According to r2SCAN meta-GGA, trigonal NiO6SrTe (space group P312) has an ε_∞ (r2SCAN) of 4.75.
According to HSE06 hybrid DFT, monoclinic Cr2Ge3O12 (space group C2/c) has a theoretical min. direct gap of 2.49 eV and a theoretical band gap in the presence of spin-orbit coupling of 2.41 eV.
At the HSE06 hybrid DFT level, hexagonal ordered GeAs0.5P0.5 (space group P63mc) shows a cell volume per atom of 25 A^3/atom.
At the r2SCAN meta-GGA level, tetragonal Cu2GeNb2Si (space group P4mm) shows a net spin moment of 0.0 μ_B/atom.
At the r²SCAN+rVV10 level, tetragonal O3STi2 (space group P4/nmm) shows a theoretical band gap of 0.9 eV.
According to r²SCAN+U, the (0001) trigonal Ni6O7 surface (space group P-3m1) has an ionization potential (IP) of 6.8 eV.
According to r2SCAN meta-GGA, the (001) tetragonal sodium copper aluminum silicide NaCuAl2Si surface (space group I4/mmm) has a specific surface energy of 0.3 J/m2.
According to r²SCAN+rVV10, the (20-21) hexagonal lanthanum palladium phosphide La2Pd12P7 surface (space group P-6) has a specific surface energy of 1.3 J/m2.
According to r2SCAN meta-GGA, monoclinic thallium niobium vanadium oxide Tl2NbV5O16 (space group P21/m) has a cell volume per atom of 15 A^3/atom.
According to r2SCAN meta-GGA, the (20-21) hexagonal intermetallic CaNi2Rh3 surface (space group P6/mmm) (spin polarization neglected) has a specific surface energy of 1.9 J/m2.
According to r2SCAN meta-GGA, tetragonal vanadium tungsten tin arsenide V3W13SnAs (space group I4mm) has a cell volume per atom of 16 A^3/atom.
According to r2SCAN meta-GGA, trigonal potassium pentavanadate (K3V5O14) (space group P31m) has a net spin moment of 0.0 μ_B/atom.
At the r2SCAN meta-GGA level, monoclinic Bi25Li2Mg24Na26Rh (space group P2) (remark: the magnetic order is undecided) shows a maximum local magnetic moment of 0.78 Bohr magnetons, a μ_0M_s of 0.01 T, an absolute DOS spin polarization at E_F of 0.00 % and an energy of the lowest non-ferromagnetic order relative to the ferromagnetic state of 0.0 meV per magnetic atom.
At the r2SCAN meta-GGA level, monoclinic intermetallic Cu4Be (space group C2/m) shows a net spin moment of 0.0 μ_B/atom.
At the r²SCAN+rVV10 level, tetragonal potassium sodium niobium sulfide KNa2NbS4 (space group P-421c) shows a cell volume per atom of 24 A^3/atom.
According to HSE06 hybrid DFT, CaSnN2 (space group I-42d) has a theoretical band gap of 2.3 eV. Measurements on CaSnN2 (R-3m) find a band gap of 2.3 eV (UV-vis diffuse reflectance).